Simulation summary

Within r²SCAN, Ta7Si (space group I4/mmm) is found to have a V/N of 17.5 Å³/atom.
K2PuCl6 (space group C2/m) was studied in GGA-PBEsol, where its V/N equals 30.0 Å³/atom. Measurements on K2PuCl6 (C2/m) find a volume of 31.14 Å³/atom (diffraction).
Within SevenNet-0 (machine-learned potential), Hf3Zr2C2N3 (space group I4mm) is found to have a V/N of 12.3 Å³/atom.
Ag6P2Te7S (space group Pm) was studied in r²SCAN, where its V/N equals 29.2 Å³/atom.
Within r²SCAN, AlAg3Au4 (space group P4/mmm) is found to have a V/N of 17.1 Å³/atom.
Within SevenNet-l3i5 (machine-learned potential), VAg2BaSe3S (space group P1) (remark: doubtful: it relaxed to a cell whose proportions differ from the given one's by over 8%) is found to have a V/N of 27.4 Å³/atom.
Within HSE, Mn5Te6 (space group R-3) (remark: doubtful: it relaxed to a cell whose proportions differ from the given one's by over 8%) is found to have a V/N of 26.6 Å³/atom.
Within PBEsol+SOC, Pb2Rh2TiHfLi2 (space group P-4m2) is found to have a V/N of 16.2 Å³/atom.
Within GGA-PBEsol, Sn2Al3RuSc3 (space group P-62m) is found to have a V/N of 19.1 Å³/atom.
Within r²SCAN, PdZn5 (space group Amm2) is found to have a V/N of 14.1 Å³/atom.
Ag4CuRh4 (space group Imm2) was studied in r²SCAN, where its V/N equals 15.0 Å³/atom.
Ge (space group R-3m) was studied in DFT-LDA, where its V/N equals 18.5 Å³/atom. In experiments on Ge (Fd-3m), the volume is 22.64 Å³/atom (298 K, diffraction).